Formula, Symmetry, Case, Method, Remark, Calculated band gap [eV], experimental value
Ga3AsSb2, P3m1, -, PBE, -, 0.00, -
MoSeTe, -, "sheet, two layers, parallel, Te over Mo", PBE+D3(BJ), -, 0.71, -
ordered Cd₀.₇₅Hg₀.₂₅Se₀.₂₅S₀.₂₅Te₀.₅, #156, "SL with (m, n) = (1, 1)", PBEsol0, -, 0.87, -
ordered MoS₁.₅Se₀.₅, #156, -, GW (G₀W₀@PBE), doubtful, 1.13, "MoS1.5Se0.5 (alloy, P63/mmc): optical gap 1.79 eV (1 layer, photoluminescence)"
In₂S₃, -, "sheet, bilayer, 180° twist, S on top of In", HSEsol, -, 1.57, -
NaNbO₃, #38, -, HSE06@PBE, -, 4.01, "NaNbO3 (orthorhombic perovskite, Pbcm): band gap 3.45 eV"
zincblende AlAs, -, -, PBE+D3(BJ), -, 1.44, "band gap 2.15 eV (zincblende, 300 K, indirect, excitonic gap, photoluminescence)"
Al₂Co₄TaTi, #123, "SL with (m, n) = (1, 1)", r2SCAN, -, 0.00, -
ordered LiTa₀.₅Nb₀.₅O₃, #146, "SL with (m, n) = (2, 2)", HSE06@PBE, -, 5.42, -
Bi2SeTe2, -, "sheet, two layers, parallel, Te over Se", HSE06, -, 0.81, -
AlBi₂O₆Sc, #160, "SL with (m, n) = (1, 1)", GW (G₀W₀@PBE), -, 3.38, -
TlGaSeTe, R3m, -, LDA, -, 0.00, -